Simulation summary

Within DFT-HSE06, monoclinic ordered Cu₂HgSi₀.₅Ge₀.₅S₄ (Pm, no. 6) (-1% uniaxial strain parallel to [100]) is found to have a min. optical phonon freq. at Γ (imag. as negative) of 35.13 cm^-1. orthorhombic SnS₂ (Pna2₁, no. 33) was studied in DFT-r2SCAN, where its min. optical phonon freq. at Γ (imag. as negative) equals 46.02 cm^-1, its average high-frequency dielectric constant equals 5.166 and its zero-frequency electronic refractive index (directional average) equals 2.273. As measured, SnS2 (P-3m1) has an electronic permittivity of 7.6 (in the basal plane) and a refractive index of 2.16 (at 589 nm, least principal value). tetragonal CuAuSn (I4/mmm, no. 139) (+1.5% uniaxial strain parallel to [110]) was studied in DFT-PBEsol, where its min. optical phonon freq. at Γ (imag. as negative) equals 33.03 cm^-1. Within DFT-r2SCAN, Al2PSb (R3m) is found to have a min. optical phonon freq. at Γ (imag. as negative) of 80.15 cm^-1, a directionally averaged lattice thermal conductivity κ_L at 300 K of 38.05 W/(m·K), a κ_L (⊥ c, 300 K) of 42.03 W/(m·K), a c-axis lattice thermal conductivity at 300 K of 30.11 W/(m·K) and an average κ_L at 300 K (isotopically pure) of 39.02 W/(m·K).